Calculated properties

compound & space group & system & theory & remark & calculated band gap [eV] & measured \\
\hline
monoclinic NiO$_{3}$P & C2/m & free-standing 2D crystal, 2 ML & rev-vdW-DF2 & not the ground state & 0.7 & - \\
monoclinic ordered Ga$_{0.75}$Al$_{0.25}$N & Cm & (010) surface, 6.3-Å-thick slab & HSE06@PBE & - & 3.3 & Ga0.75Al0.25N (alloy, P63mc): band gap 3.95 eV (film, 106 nm, 300 K, spectroscopic ellipsometry) \\
half-Heusler PdSbSc & F$\bar{4}$3m & (110) surface, 8.9-Å-thick slab & WC & - & 0.1 & bulk PdSbSc (F-43m): band gap 0.23 eV \\
Ge & - & - & HSE03 & - & 0.6 & - \\
orthorhombic ordered CdS$_{0.2}$Te$_{0.8}$ & Imm2 & - & GGA-PBEsol & - & 0.5 & - \\
Si & - & (001) surface, H-terminated 5.4 Å slab & r²SCAN & - & 2.3 & bulk Si (diamond cubic, Fd-3m): band gap 1.17 eV (0 K, literature experimental gap versus temperature) \\
rhombohedral Al$_{2}$CS & R3m & (11$\bar{2}$0) surface, 13.8-Å-thick slab & HSE06@PBE & - & 1.7 & - \\
cubic CoSiV & F$\bar{4}$3m & - & HSE06 & - & 1.5 & - \\
CTa & - & thin (001)-oriented layer, about 13 Å thick, with zirconium in place of the outermost tantalum & GGA-PBEsol & - & 0.0 & - \\
orthorhombic Br$_{2}$N$_{2}$NbSc & Pmm2 & - & PBE+D3(BJ) & - & 0.8 & - \\
orthorhombic HgS$_{2}$SeZn$_{2}$ & Imm2 & (100) surface, 5.9-Å-thick slab & HSE06@PBE & - & 2.7 & - \\
Au & - & (111) surface, 12.0-Å-thick slab & LDA (VWN) & - & 0.0 & bulk Au (Fm-3m): band gap 0 eV (a metal, no gap) \\